First-principles data

Be (beryllium) in P63/mmc, no. 194 / r2SCAN meta-GGA / ρ0 × λ (∥ c) 23.33 10⁻¹⁶ Ω m²
SrF2 (strontium difluoride) in Fm-3m, no. 225, at the lattice parameters of BaF2 / DFT (PBEsol) (remark: without LO-TO splitting) / highest Γ-point phonon frequency 207 1/cm [observed: unstrained SrF2 (fluorite, Fm-3m): highest zone-centre phonon 383 cm⁻¹ (300 K)]
SrSi in Cmcm, on the lattice of CaSi / DFT-LDA / density of states within about 0.2 eV of the Fermi energy 0.359 states/eV per atom / average Fermi velocity 3.604 10⁵ m/s
antifluorite magnesium methanide / GW (G₀W₀@PBE) / calculated minimum vertical band gap 2.195 eV
ScInN2 in R3m, no. 160, uniaxially strained by +1.5% along [11-20] / DFT (PBE) / strain energy 1.393 meV/atom / axial stress under uniaxial loading (tensile positive) 1.998 GPa
RuCu in P-6m2, no. 187 / PBEsol+SOC / E_form 0.34 eV atom⁻¹
hcp lutecium / DFT (PBEsol) / density of states within about 0.2 eV of the Fermi energy 1.627 states/eV per atom / average Fermi velocity 3.120 10⁵ m/s / Drude ħω_p (rms average over x, y and z) 4.406 eV / Drude plasma frequency for light polarized in the basal plane 3.727 eV / c-axis Drude plasma frequency 5.520 eV / orientationally averaged ρλ figure of merit 9.366 10⁻¹⁶ Ω m²
CaCrS4 in I41/amd, no. 141 / DFT (PBEsol) / density ρ 2.576 g/cm3 / mean nearest-neighbor separation 2.193 Å / lattice constant a 8.976 Å / cell length c 7.050 Å / average S-site bond length (first coordination sphere) 2.059 Å
TaTiCo6 in P-6m2 / DFT (PBEsol) / cell volume per atom 11.3 Å^3/atom
B1 scandium mononitride, at p = 1.5 GPa / PET-OMAD-S (machine-learned potential) (remark: without LO-TO splitting) / highest Γ-point phonon frequency 344 1/cm [observed: ScN (Fm-3m): highest zone-centre phonon 340.7 cm⁻¹ (film, spectroscopic ellipsometry)]
T2-MgAl2C2, uniaxially strained by -1% along [11-20] / PBEsol+D3(BJ) / calculated minimum vertical band gap 2.887 eV
bcc molybdenum, shear strain of +3% between the [110] and [001] directions / MEAM (force field) / strain energy 5.042 meV/atom / shearing stress 3.458 GPa